- LiCa2SbO (space group No. 123): DFT-PBEsol (remark: doubtful: the gap is so narrow that the bands may be inverted) hole mass (harmonic mean over directions) 0.073 m_e
- wurtzite ZnTe (space group No. 186), (0001) plane strained biaxially by +2.4%: GW (G₀W₀@r2SCAN) calculated band gap 2.3 eV; vs lab value: ZnTe (P63mc): band gap 2.3 eV (nanostructure, micro-photoluminescence of single nanowires at room temperature)